HSE06 predicts that cubic ordered Mg0.25Cd0.75O [Pm-3m] (remark: doubtful: the step to a band edge, which was taken from another method's bands, may not hold here) has a computed band gap of 1.20 eV.
vdW-DF-cx predicts that a neutral Nb interstitial in YGe2NbO8 [I-4] (24-atom cell) (remark: doubtful: the moment doesn't fit the electron count, so bands are partly filled on this k-mesh) has a net spin moment of the cell of 0.881 μB and a largest spin moment on one atom of 0.304 μB.
PBE predicts that orthorhombic CuBa2O3(001) surface [Immm] (6.5 Å film) has a work function of 1.25 eV.
rev-vdW-DF2 gives orthorhombic BN [Fmm2] a hole mass (harmonic mean over directions) of 0.932 m_e.
PBE gives monoclinic ordered Al0.5In0.5B2N3 [Cm] a density of 3.745 g/cm³, a mean distance to the nearest neighbour of 1.589 Å, a lattice constant a of 13.04 Å, a lattice constant b of 2.663 Å, a lattice constant c of 8.171 Å and a β of the conventional cell of 122.8 °.
PBE gives rhombohedral VMnN2(11-20) surface [R-3m] (7.2 Å film) a mean distance to the nearest neighbour of 1.956 Å, a distance between the film's outermost nuclei of 5.816 Å and a shortest distance between two atoms of 1.888 Å.
LDA gives hexagonal MnTe [P63/mmc] (remark: not the ground state) a density of states within about 0.4 eV of the Fermi level of 1.230 states/eV per atom, a spin polarisation near the Fermi level of -46.25 % and a largest spin moment on one atom of 3.204 μB. Experimentally, it has an ordered moment of 4.62 μB (for Mn, at 2 K, by neutron diffraction, on a single crystal).
PBEsol predicts that trigonal AlGa5N6(10-10) surface [P31m] (4.8 Å film) has a surface energy of 1.98 J/m².
optB88-vdW gives zinc-blende InN(110) surface (5.3 Å film) an electron affinity of 4.65 eV. Experiment gives InN (P63mc) an electron affinity of 5.8 eV (approximate).
AM05 gives substitutional Cd on the Al site in rhombohedral AlYO3 [R-3c] (1 in 8) a computed widest gap near the Fermi level of 4.410 eV and a computed gap between filled and empty levels of 0.000 eV.
PBE gives a sheet of Bi2Sb2SeS3Te2 an electron affinity of 4.75 eV.
rev-vdW-DF2 predicts that an ultrathin sheet of rhombohedral GeBi2Te4 [R-3m] (2 layers) has a cleavage energy of 0.33 J/m².
PBE+D3(BJ) gives an ultrathin sheet of rhombohedral Ge2RhVTe6 [R3] (1 layer) a work function of 4.78 eV.
PBEsol gives substitutional Mn on the Cu site in trigonal Al2Cu [P-3m1] (1 in 9) (remark: doubtful) a density of states within about 0.4 eV of the Fermi level of 0.342 states/eV per atom.
PBE predicts that a neutral N interstitial in rock-salt TiN [Fm-3m] (32-atom cell) has a density of states within about 0.4 eV of the Fermi level of 0.398 states/eV per atom.
PBE+D3(BJ) gives a sheet of W2SeTe3 [Pm] (1 layer) a mean distance to the nearest neighbour of 2.688 Å, a height between the outermost atoms of 4.195 Å, a lattice constant a of 3.403 Å and a lattice constant b of 6.112 Å.
HSE06@PBE gives rock-salt RbF(001) surface [Fm-3m] (14.4 Å film) a computed band gap of 6.76 eV. Measurements on bulk RbF (Fm-3m) find a band gap of 10.3 eV.
r2SCAN predicts that a neutral O vacancy in K2CaC2O6 [C2/m] (33-atom cell) has a mean outward shift of the defect site's first shell of neighbours of -0.296 Å and a largest shift of a host atom of 0.364 Å.
RPBE predicts that orthorhombic PtHfS2Se2(110) surface [Imm2] (5.3 Å film) has an ionization potential of 5.51 eV.
r2SCAN predicts that monoclinic Nb2PdS6 [C2/m] (remark: doubtful: it includes the strain energy of another functional's geometry) has a formation energy of -0.93 eV per atom.
r2SCAN gives a neutral vacancy on the Nb sublattice (next to 2 C and 4 N) in orthorhombic NbTi2CN2 [Amm2] (24-atom cell) a mean outward shift of the defect site's first shell of neighbours of 0.043 Å and a largest shift of a host atom of 0.152 Å.
r2SCAN gives rhombohedral ordered GaP0.4As0.6(11-20) surface [R3m] (7.9 Å film) an electron affinity of 3.99 eV.
PBEsol predicts that orthorhombic Ga2AlRh3Th3 [Amm2] has a density of states within about 0.4 eV of the Fermi level of 0.640 states/eV per atom and an energy of mixing from ThRhAl and ThRhGa in the P-62m structure of -3.264 meV/atom.
MACE-MPA-0 (machine-learned potential) predicts that the (100) surface of Si3GeSn2 [I-4m2] (8.3 Å film, hydrogen-capped) has a surface energy relative to the bulk and H2 molecules of 0.200 J/m².
PET-OMat-S (machine-learned potential) gives orthorhombic YP2 [Pnma] a volume of 19.0 Å³ per atom.
optB88-vdW gives a neutral Se antisite on the S site (next to 3 Mg and 1 Zn) in trigonal ordered Mg0.5Zn0.5S0.75Se0.25 [P3m1] (32-atom cell, from the pure elements) (remark: doubtful: it includes the strain energy of another functional's geometry) a formation energy of 0.78 eV.
PBE+D3(BJ) predicts that an ultrathin sheet of monoclinic MoTiWS6 [Cm] (1 layer) has an ionization potential of 6.07 eV.
r2SCAN predicts that substitutional B on the C site (next to 2 Mo and 4 W) in orthorhombic ordered W0.5Mo0.5C [Pmm2] (1 in 16) (remark: doubtful: it includes the strain energy of another functional's geometry) has a substitution energy of 0.79 eV.
PBE0@PBE predicts that trigonal AlCaLiF6(11-20) surface [P312] (5.0 Å film) has a computed band gap of 9.13 eV. Experimentally, bulk AlCaLiF6 (P-31c) has an optical gap of 11.07 eV (VUV absorption edge at 112 nm).
rev-vdW-DF2 predicts that a sheet of Pb3SiC2 [P3m1] (1 layer) has a formation energy of 0.84 eV per atom.
optB88-vdW gives Bi substituting for Ru in RuTe2 [Pa-3] (1 in 8) (remark: doubtful: it includes the strain energy of another functional's geometry) a substitution energy of 2.20 eV.
PBEsol gives rock-salt TaC(110) surface [Fm-3m] (11.1 Å film) a work function of 4.19 eV. Experimentally, TaC (Fm-3m) has a work function of 3.7 eV (approximate, in vacuum).